First-principles data

compound  space group  system  functional  remark  result  experimental value
Cu-Ag-Al compound Cu4AgAl5  P4/mmm, tetragonal  +1.2% uniaxial strain along [110]  DFT (r2SCAN)  doubtful: the cells may differ in a second way, such as a distortion that only some of them made, so their differences needn't come from the stated change  unit-cell edge length a 2.860 Å; lattice constant c 16.73 Å; shortest Cu–X distance (X in the first shell) 2.549 Å; longest Cu–X distance (X = first-shell neighbor) 2.860 Å; average Poisson strain -0.858 %  -
Ni4O8SiSn  F-43m, cubic  spins parallel  DFT (PBEsol)  -  unit-cell edge length a 8.272 Å; density ρ 5.979 g/cm³; mean NN distance 1.870 Å  -
AgCNS  C2/c  -0.5% biaxial strain in the (100) plane  DFT (r2SCAN)  -  unit-cell edge length a 8.729 Å; cell parameter along the b axis 8.053 Å; lattice constant c 8.110 Å; density ρ 3.877 g/cm³; mean NN distance 1.526 Å; shortest Ag–X distance (X in the first shell) 2.125 Å  AgCNS (C2/c): a = 8.774, b = 7.972, c = 8.182 Å (X-ray diffraction, on the paper's own axes); unstrained AgCNS (C2/c): density 4 g/cm³
Ta-V-Co compound Ta3VCo2  Fmm2, orthorhombic  +1% uniaxial strain along [001]  DFT (r2SCAN)  -  unit-cell edge length a 4.898 Å; cell parameter along the b axis 8.412 Å; lattice constant c 8.541 Å; density ρ 13.43 g/cm³; mean NN distance 2.520 Å; shortest Co–X distance (X in the first shell) 2.449 Å  -
GeSi7  Cm, monoclinic  +0.8% biaxial strain in the (010) plane  DFT (r2SCAN)  -  unit-cell edge length a 12.92 Å; cell parameter along the b axis 3.852 Å; lattice constant c 6.744 Å; density ρ 2.706 g/cm³; mean NN distance 2.367 Å; shortest Ge–X distance (X in the first shell) 2.392 Å  -
Ti3VC4  Cmmm  -  DFT (r2SCAN)  -  unit-cell edge length a 6.065 Å; cell parameter along the b axis 8.558 Å; lattice constant c 3.028 Å; density ρ 5.127 g/cm³; mean NN distance 2.126 Å  -
cesium rubidium manganese oxide CsRb2MnO4  I-42m, tetragonal  at 1.5 GPa  hybrid DFT (HSE06)  -  unit-cell edge length a 6.657 Å; lattice constant c 7.554 Å; density ρ 4.194 g/cm³; mean NN distance 2.122 Å; shortest Cs–X distance (X in the first shell) 3.144 Å; longest Cs–X distance (X = first-shell neighbor) 3.827 Å  -
B2BaNa2O6Sr  Cm, monoclinic  +1% biaxial strain in the (100) plane  hybrid DFT (HSE06)  -  unit-cell edge length a 9.327 Å; cell parameter along the b axis 5.541 Å; lattice constant c 6.222 Å; density ρ 4.084 g/cm³; mean NN distance 1.753 Å; shortest Ba–X distance (X in the first shell) 2.709 Å  -
plutonium cobalt carbide PuCoC2  Amm2, orthorhombic  -  DFT (PBEsol)  -  unit-cell edge length a 3.558 Å; cell parameter along the b axis 4.488 Å; lattice constant c 5.867 Å; density ρ 11.59 g/cm³; mean NN distance 1.832 Å; shortest Pu–X distance (X in the first shell) 2.611 Å  -
Rb2K2AgAuP2  Pm  +0.75% biaxial strain in the (010) plane  hybrid DFT (HSE06)  -  unit-cell edge length a 6.404 Å; cell parameter along the b axis 12.32 Å; lattice constant c 6.407 Å; density ρ 4.199 g/cm³; mean NN distance 2.933 Å; shortest Ag–X distance (X in the first shell) 2.448 Å  -
Ti-Ta-Nb-Co compound Ti2TaNbCo12  P4/mmm, tetragonal  -  DFT (r2SCAN)  -  unit-cell edge length a 7.145 Å; lattice constant c 3.571 Å; density ρ 9.808 g/cm³; mean NN distance 2.509 Å; shortest Co–X distance (X in the first shell) 2.495 Å; longest Co–X distance (X = first-shell neighbor) 2.557 Å  -
TaNb2Co2Al7  Cm  -1.5% uniaxial strain along [010]  DFT (r2SCAN)  -  unit-cell edge length a 13.51 Å; cell parameter along the b axis 5.325 Å; lattice constant c 4.914 Å; density ρ 6.341 g/cm³; mean NN distance 2.628 Å; shortest Ta–X distance (X in the first shell) 2.664 Å  -
C5H5ClIN  P21/m, monoclinic  -2.25% uniaxial strain along [001]  HSE06+D3  -  unit-cell edge length a 6.986 Å; cell parameter along the b axis 6.607 Å; lattice constant c 8.306 Å; density ρ 2.143 g/cm³; mean NN distance 1.242 Å; shortest N–X distance (X in the first shell) 1.047 Å  -
strontium calcium nitride SrCaN4  C2, monoclinic  at 4 GPa  DFT (r2SCAN)  -  unit-cell edge length a 6.339 Å; cell parameter along the b axis 3.970 Å; lattice constant c 6.562 Å; density ρ 3.810 g/cm³; mean NN distance 1.607 Å; shortest N–X distance (X in the first shell) 1.234 Å  -
tantalum nitride Ta3N5  Cmcm, orthorhombic  -1.5% uniaxial strain along [100]  DFT (r2SCAN)  -  unit-cell edge length a 3.822 Å; cell parameter along the b axis 10.34 Å; lattice constant c 10.36 Å; density ρ 9.945 g/cm³; mean NN distance 1.992 Å; shortest N–X distance (X in the first shell) 1.953 Å  Ta3N5 (Cmcm): a = 3.886, b = 10.212, c = 10.262 Å (diffraction, on the paper's own axes); unstrained Ta3N5 (Cmcm): density 9.85 g/cm³
SeTe3W2  Pm, monoclinic  +2.25% biaxial strain in the (001) plane  r2SCAN+D3(BJ)  -  unit-cell edge length a 6.397 Å; cell parameter along the b axis 3.508 Å; lattice constant c 6.860 Å; density ρ 8.948 g/cm³; mean NN distance 2.661 Å; shortest W–X distance (X in the first shell) 2.522 Å  -